| compound | space group | case | functional | remark | result | experiment |
|---|---|---|---|---|---|---|
| iron disilicide | Fm-3m | - | MS2 | - | volume 12.9 Å³ per atom | FeSi2 (P4/mmm): volume 12.47 Å³/atom (diffraction) |
| zinc metatitanate | Cmc2₁ | +1.5% [010] uniaxial strain | PBEsol | - | energy relative to the unstrained cell 1.140 meV/atom; uniaxial stress, positive in tension 2.314 GPa | - |
| NiCu4 | I4/m | on the lattice of TiCu4 | PET-OMat-S (machine-learned potential) | without LO-TO splitting | highest zone-center phonon 193 cm⁻¹ | - |
| TiHfS2Se2 | P-3m1 | at 6 GPa | rVV10 | - | volume 20.3 Å³ per atom | - |
| Pt3 Ta5 | Cmmm | - | HSE03 | - | density of states within about 0.2 eV of the Fermi level 0.592 states/eV per atom | - |
| Li2 Si1 | R-3m | - | r2SCAN | - | volume 16.8 Å³ per atom | - |
| ruthenium monoboride | P-6m2 | (11-20) in-plane biaxial strain of +2.4% | r2SCAN | without LO-TO splitting | highest zone-center phonon 510 cm⁻¹ | - |
| Si3 Sr1 Zn4 | P4/mmm | - | HSE06 | - | theoretical band gap 0.00 eV | - |